PBEsol run on VHfSiGe (space group Pmm2, #25), biaxial ε_∥ = +1.2%, (001) plane finished: V/N = 15.9 Å³/atom
LDA run on ZnMnTe2 (space group P-4m2, #115) (remark: not the ground state) finished: calculated band gap = 0.00 eV; vs observed: ZnMnTe2 (alloy, F-43m): optical gap = 2.0 eV (UV-vis-NIR absorption edge)
PBEsol run on SnGeSiSe6 (space group P2, #3) finished: V/N = 35.3 Å³/atom
WC run on germanium selenide, nanosheet finished: hole eff. mass (directional harmonic avg.) = 0.111 m0